Compound; Space group; Case; expt.; Method; Remark; Atomic volume [Å³/atom]
Al7Cu; Cmmm; -; -; LDA; -; 15
Al2CoMo; P4/mmm; -; -; HSE06; "not the ground state; doubtful"; 13
Pt3NiRu4P4; P-43m; -; -; PBEsol; -; 14
SnAlMn; I4mm; -; -; r²SCAN; -; 15
SnPtS4; P-3m1; at 2 GPa; -; rev-vdW-DF2; -; 20
Sc3S4; I4/mmm; biaxial ε∥ = -1.6%, (100) plane; -; r2SCAN+D3(BJ); -; 19
LaLuZrGa2; F222; -; -; HSE06; -; 25
Cs2LiOCl; P4/mmm; -; -; r²SCAN; -; 28
MgScGa; P63/mmc; -; -; PBEsol; -; 19
GaNiTa; F-43m; biaxial ε∥ = -1%, (001) plane; -; PET-OMat-S (machine-learned potential); -; 16
Ga2AlPAs2; I-4m2; +1% strain applied along the [100] axis; -; r²SCAN; -; 22
AgSrBr6; P-1; -; -; PBEsol; -; 34
ScLu3B8; P6/mmm; biaxial ε∥ = +2%, (11-20) plane; -; HSE06; -; 11
ordered Ba0.8Sr0.2Te; I4/mmm; -; -; vdW-DF2; -; 46
CrTi5; Cmmm; -; -; HSE06; -; 16
ordered Mg0.5Hg0.5SnTe2; P2/m; -; -; r²SCAN; -; 30
SnAgMg; F-43m; -; -; PET-OMat-S (machine-learned potential); -; 23
Ti3S2Se4; P3m1; biaxial ε∥ = -1%, (0001) plane; -; LDA; -; 19
BiTlAg2Cl6; R3; -; -; MACE-MPA-0 (machine-learned potential); -; 30
TaNbW6; P4/mmm; -; -; PBEsol; -; 16
Ru2NiPtO8; Immm; -; -; PBEsol; -; 10
Pb3SnSTeSe2; Pmm2; +2% strain applied along the [100] axis; -; PBEsol; -; 29
In2Co; I4/mcm; -; In2Co (Fddd): volume 18.46 Å³/atom (diffraction); HSE06; doubtful; 19
SnNbTiC; P-6m2; -; -; MS2; -; 15
ordered K1.5Na0.5N2I; Cm; -; -; PET-MAD-S 1.6 (machine-learned potential); -; 27
Nb2MoNi; P4/mmm; -; -; r²SCAN; -; 16
ZrIn2Cl6; P-3m1; -; -; r²SCAN; -; 29
chalcopyrite ZnSiP2; I-42d; -; -; r²SCAN; -; 19
ordered In0.25Ga0.5Al0.25As0.5P0.5; P2; -; -; r²SCAN; -; 23
SiGeS2Se2; P21; -; -; r2SCAN+D3(BJ); -; 26
BiIn2SbSe4; P2/m; biaxial ε∥ = -1.6%, (001) plane; -; PET-OMAD-S (machine-learned potential); -; 27
ordered GeS0.2Se0.4Te0.4; R3m; -; -; r²SCAN; -; 25